Calculated properties

GeSiO$_4$ (C2, monoclinic) was studied in LAK (remark: doubtful: it includes the strain energy of another functional's geometry), where its E$_f$ equals -2.41 eV atom⁻¹. Within r2SCAN, a neutral Cl vacancy (next to 6 K) in CsK3Cl4 (Pm-3m) (32-atom cell, from the pure elements) (remark: doubtful: it includes the strain energy of another functional's geometry) is found to have a defect formation energy of 4.73 eV. Within LDA, AuSn$_2$ (Fm$\bar{3}$m, cubic) is found to have an atomic volume of 24.2 Å³ per atom. Experimentally, AuSn2 (Pbca) has a volume of 23.72 Å³/atom (diffraction). Within BLYP, Si substituting for P in In$_2$AlPAs$_2$ (Cm, monoclinic) (25% Si doping) is found to have a theoretical widest band gap in the vicinity of the Fermi level of 0.209 eV and a theoretical electronic gap between occupied and empty levels of 0.000 eV. Within HSE06@PBE, the (11-20) surface of AlBNAs (R3m) (4.9 Å film) (remark: doubtful: the step to a band edge, which was taken from another method's bands, may not hold here) is found to have an electron affinity (EA) of 4.15 eV. Within PBE, ordered Ba0.5Sr0.5HfO3 (#65) is found to have an a-axis lattice constant of 8.288 Å, a length of lattice vector b of 8.326 Å, a unit-cell edge length c of 4.176 Å, a density ρ of 7.813 g cm⁻³, an average nearest-neighbor distance of 2.228 Å and a mean nearest-neighbour (NN) distance of hafnium for a coordination number of 6 of 2.088 Å. Within PET-OMAD-S (machine-learned potential), S substituting for Te (site 3 of 3) in tsumoite (BiTe) (substitution level 1/18) (remark: doubtful: it includes the strain energy of another functional's geometry) is found to have a substitution energy of -0.07 eV. Neutral Y on the Ta site in M'-YTaO$_4$ (24-atom supercell, referenced to the pure elements) was studied in MACE-MPA-0 (machine-learned potential), where its defect formation energy equals 3.81 eV. the Ga$_5$PAs$_4$ (11$\bar{2}$0) surface (R3m, rhombohedral) (4.0 Å thick layer) was studied in r2SCAN, where its ionization energy equals 5.55 eV. Within PBEsol, the BaHfTe$_3$ (1 0 0) surface (Pnma, orthorhombic) (8.0 Å thick layer) is found to have an average nearest-neighbor distance of 2.879 Å, a distance between the top and bottom atomic planes of the slab of 6.986 Å and a min. internuclear distance of 2.650 Å. Within GLLB-SC, Si$_3$Ge$_3$N$_8$ (C2, monoclinic) is found to have a CBM effective mass of 0.33 mₑ. SiC (Cm, monoclinic) was studied in r2SCAN, where its theoretical E$_{gap}$ equals 2.42 eV. Experiment gives SiC (phase not stated) a band gap of 3.26 eV. C (Fd-3m) was studied in Tersoff (force field), where its modulus of rigidity (Hill average) equals 571.7 GPa, its Hill-averaged Young's modulus equals 1202 GPa, its elastic stiffness coefficient c$_{11}$ equals 1088 GPa, its elastic stiffness coefficient c$_{12}$ equals 125.2 GPa, its elastic stiffness coefficient c$_{44}$ equals 641.3 GPa and its Voigt-Reuss-Hill Poisson ratio ν$_{VRH}$ equals 0.051. As measured, it has a shear modulus of 530.6 GPa (diamond, 300 K), a Young's modulus of 1100 GPa (diamond), a C11 of 1076 GPa (diamond, 300 K), a C12 of 125 GPa (diamond, single crystal, 298 K, adiabatic), a C44 of 577.4 GPa (cubic, 298 K) and a Poisson's ratio of 0.07 (diamond, indenter). Zn$_4$CdS$_3$Se$_2$ (Cm, monoclinic) was studied in PBE, where its E$_f$ equals -0.74 eV atom⁻¹. Li$_2$BiSbO$_6$ (R3, rhombohedral) was studied in SevenNet-l3i5 (machine-learned potential), where its polycrystalline shear wave velocity equals 1.894 km s⁻¹ and its Θ$_D$ (elastic) equals 274.0 K. Within PBE, CsCoCl$_3$ (P6$_3$/mmc, hexagonal) is found to have a largest single-site spin moment (m$_{max}$) of 2.480 μB. Experiment gives CsCoCl3 (P63/mmc) an ordered moment of 3.11 μB (single crystal, for Co, neutron diffraction).